First-principles data

| Compound | Space group | System | Theory | Remark | Result | lab value |
|---|---|---|---|---|---|---|
| Ni | Fm-3m | - | GGA-PBE | doubtful | net spin moment 0.6 Bohr magnetons per atom | saturation moment per atom 0.6 μB (bulk value) |
| Si7 Ta6 W1 | C2/m | - | SCAN | - | DOS within ~0.4 eV of E_F 0.338 states/eV per atom | - |
| Al5 Cu1 Ni3 Ru1 | P4mm | - | r²SCAN | - | average volume per atom 12 A^3/atom | - |
| ordered Ga1.5Al0.5NAs | Cmm2 | biaxially strained by +1% in the (001) plane | PBE+D3 | - | average volume per atom 17 A^3/atom | - |
| Co3Cu4Al | P3m1 | - | EAM (force field) | - | B_0 102 GPa | - |
| tetragonal PbTiO3 | P4mm | +1.6% uniaxial strain along [001] | PBE0 | - | theoretical energy gap 4.0 eV | - |
| Ba2 Cu3 Lu1 O6 | P4/mmm | - | r2SCAN+SOC | doubtful: the average over energy may be far from the value at the Fermi level itself, and can even change the other way | DOS within ~0.4 eV of E_F 0.358 states/eV per atom | - |
| Ag2ClI | R-3m | - | DFT-LDA | - | average volume per atom 22 A^3/atom | - |
| ThCr2Si2-type BaPd2As2 | I4/mmm | ε_biax = +3.6% in the (001) plane, all other strains zero | GGA-PBEsol | - | mean nearest-neighbor separation 2.773 Å; smallest first-neighbour distance of arsenic 2.594 Å | - |
| Al2 In1 O6 Y1 | P-3m1 | - | GW (G0W0@PBE) | - | theoretical energy gap 4.4 eV | - |
| Cr1 O4 Rh1 Zn1 | P4322 | - | PBE+U | - | net spin moment 0.0 Bohr magnetons per atom | - |
| Al1 As2 Ga2 Sb1 | Cm | - | r²SCAN | - | reciprocal of the direction-averaged inverse hole effective mass 0.129 m_0 | - |
| Cd3 O10 Se3 | P21 | - | r2SCAN+D4 | - | theoretical direct band gap 3.763 eV | band gap 4.39 eV (298 K, UV-vis diffuse reflectance) |
| theta-Fe3C | - | uniaxial strain ∥ [001]: -1% | RPBE | - | net spin moment 1.4 Bohr magnetons per atom | unstrained Fe3C (cementite, Pnma): saturation moment per atom 1.2 μB (291 K, average per Fe atom at 18 C) |
| N2 Ru1 Zr1 | R-3m | biaxially strained by +2% in the (0001) plane | HSE06@PBE | - | theoretical energy gap 1.8 eV | - |
| Fe5 Ni1 | Cmmm | uniaxial strain ∥ [100]: -1% | GGA-PBEsol | - | lattice parameter a 2.784 Å; b lattice parameter 3.937 Å; length of lattice vector c 11.84 Å; ρ_calc 8.647 g cm⁻³; mean nearest-neighbor separation 2.410 Å; smallest first-neighbour distance of nickel 2.409 Å | - |
| O5 Ta1 V1 | Pmn21 | biaxially strained by -0.8% in the (010) plane | GGA-PBE | - | E(ε) − E(0) 1.717 meV/atom; mean biaxial stress (tension positive) -2.599 GPa | - |
| ordered NiSi0.25Ge0.75 | Pm | biaxially strained by +1% in the (001) plane | GGA-PBE | - | longest Ge bond length in the first coordination shell 2.876 Å; relative change in the (001) interplanar spacing -1.085 % | - |
| ThCr2Si2-type LaCo2P2 | - | biaxially strained by +1% in the (110) plane | GGA-PBEsol | - | lattice parameter a 3.679 Å; length of lattice vector c 11.49 Å; ρ_calc 6.808 g cm⁻³; mean nearest-neighbor separation 2.369 Å; smallest first-neighbour distance of phosphorus 2.191 Å; longest P bond length in the first coordination shell 2.191 Å | unstrained LaCo2P2 (tetragonal layered ThCr2Si2-type, I4/mmm): a = 3.814, c = 11.041 Å (powder, diffraction) |
| Au1 Cu1 Pt1 Sn1 | F-43m | - | GGA-PBE | - | average volume per atom 17 A^3/atom | - |
| Pb1 Sc1 Y1 | I4/mmm | - | PET-OMat-S (machine-learned potential) | - | average volume per atom 28 A^3/atom | - |
| PtSe2 | - | sheet | GGA-PBE | - | theoretical energy gap 1.4 eV | - |
| ordered Sc0.5In0.5N | P3m1 | biaxially strained by +0.75% in the (0001) plane | r²SCAN | - | average volume per atom 15 A^3/atom | - |
| N1 Ni3 Ru1 | C2/m | - | PET-OMat-S (machine-learned potential) | - | average volume per atom 11 A^3/atom | - |
| ordered Hf0.75Zr0.25O2 | Pmm2 | biaxially strained by +3% in the (010) plane | GGA-PBEsol | doubtful | reciprocal of the direction-averaged inverse hole effective mass 1.248 m_0; E(ε) − E(0) 15.98 meV/atom | - |
| MgCd2ZnS4 | Pm | - | HSE06@PBE | - | theoretical direct band gap 2.755 eV | - |
| Hf1 O3 Sr1 | Pm-3m | using the SrMoO3 cell parameters | GGA-PBE | doubtful | B_0 265 GPa | - |
| beta-quartz SiO2 | - | biaxially strained by +2.4% in the (10-10) plane | GGA-PBEsol | - | average volume per atom 14 A^3/atom | unstrained SiO2 (P6222): volume 13.23 Å³/atom (diffraction) |
| La1 O3 Sc1 | P3m1 | - | GGA-PBEsol | - | average electron effective mass 1.01 m_0 | - |
| rock salt GeS | - | pressurized to 15 GPa | GGA-PBE | without LO-TO splitting | highest optical phonon frequency at Γ 106 cm⁻¹ | - |
| Ga1 Ge1 H1 Sr1 | P3m1 | - | PET-OMat-S+D3(BJ) (machine-learned potential) | - | Voigt–Reuss–Hill shear modulus 43.15 GPa; VRH-averaged elastic modulus E 101.7 GPa; C11 135.6 GPa; C12 28.68 GPa; C13 24.54 GPa; C33 70.13 GPa | - |
| WMoP2Cl2 | P-6m2 | at 1.5 GPa | PBE+D3(BJ) | - | lattice parameter a 2.996 Å; length of lattice vector c 12.67 Å; ρ_calc 6.961 g cm⁻³; mean nearest-neighbor separation 2.489 Å; smallest first-neighbour distance of phosphorus 2.460 Å; longest P bond length in the first coordination shell 2.460 Å | - |